Simulation summary

With r2SCAN, we obtain for the (100) surface of ZrTiSi2 (space group Pmn21) (3.7 Å film) (remark: doubtful: it includes the strain energy of another functional's geometry) a surface energy σ of 1.96 J m-2.

With r2SCAN, we obtain for a Ti substitutional on Sb (TiSb) in monoclinic Sb2O5 (space group C2/c, no. 15) (1 in 8) (remark: doubtful) a ΔE_sub of -3.64 eV.

Calculations on monoclinic PdTa2S6 (space group C2/m, no. 12) with PBE+D3(BJ) yield a length of lattice vector a of 11.59 angstrom, a b of 3.245 angstrom and a c-axis length of 9.840 angstrom. In the lab, PdTa2S6 (C2/m) shows a = 11.787, b = 3.272, c = 9.971 Å (diffraction, on the paper's own axes).

With MACE-MPA-0 (machine-learned potential), we obtain for cubic Cu3AlSc4 (space group Im-3m, no. 229) a mixing enthalpy with respect to Pm-3m ScCu and Pm-3m ScAl of 10.70 meV per atom.

Calculations on ZrNb2 (space group P-6m2) with LDA yield a density of electronic states g(E) within roughly 0.4 eV on either side of the Fermi level of 1.274 states/eV per atom.

Calculations on hexagonal ZnMnO2 (11-20) (space group P-6m2, no. 187) (3.6 Å film) with MACE-MPA-0 (machine-learned potential) (remark: not the ground state) yield a surface energy σ of 0.81 J m-2.

With rev-vdW-DF2, we obtain for rhombohedral ZnSnTe2 (space group R3m, no. 160) a theoretical Eg (direct) of 0.591 eV.

With PBE0@PBE, we obtain for a sheet of BiSb3Se4Te2 a theoretical band gap of 1.89 eV.

With MS2, we obtain for tetragonal HfSi4C5 (1 0 0) (space group I-4, no. 82) (7.1 Å film) an electron affinity of 4.98 eV.

Calculations on Cu3Au-type PtCu3 (1 1 1) (4.2 Å film) with PET-OMat-S (machine-learned potential) yield a surface energy σ of 1.50 J m-2.

With HSE06@PBE, we obtain for a sheet of GaSe a theoretical band gap of 3.00 eV.

Calculations on a neutral Cu-on-Au antisite defect (CuAu) in auricupride (AuCu3) (32-atom cell, Cu-rich) with PET-MAD-S 1.6 (machine-learned potential) yield an E_form of 0.18 eV.